Calculated properties

| Crystal | Space group | Case | expt. | Theory | Result |
|---|---|---|---|---|---|
| NaCl-type InP | - | - | InP (F-43m): volume 25.41 Å³/atom (diffraction) | PET-OMat-S (machine-learned potential) | atomic volume 21.2 Å³/atom |
| Zr2Ir | I4/mcm | Ag substituting for Ir, 1 in 8 | - | r²SCAN | energy of substitution 2.55 eV |
| rock-salt ZrC | Fm-3m | - | - | WC | density of states within about 0.4 eV of the Fermi energy 0.165 states/eV per atom |
| tetragonal SnF2(001) slab | - | 8.2-Å-thick slab | - | PBEsol | electron affinity (EA) 2.17 eV |
| L11 CoPt(11-20) slab | - | 8.1-Å-thick slab | - | MEAM (force field) | surface energy per unit area 2.30 J/m² |
| β-PbO | Pbcm | sheet, 3 layers | bulk PbO (massicot (β), Pbcm): band gap 2.8 eV (approximate value) | HSEsol | calculated E_g 3.05 eV |
| Ge3Si3N8 | C2 | neutral Ge vacancy (site 1 of 2), 28-atom cell | - | PBE0 | calculated HOMO-LUMO gap 2.103 eV; total spin moment m_s of the cell 4 μ_B; maximum site-projected spin moment 0.526 μ_B |
| ordered AlP0.4As0.6(11-20) slab | R3m | 6.0-Å-thick slab | - | PBE | electron affinity (EA) 5.06 eV |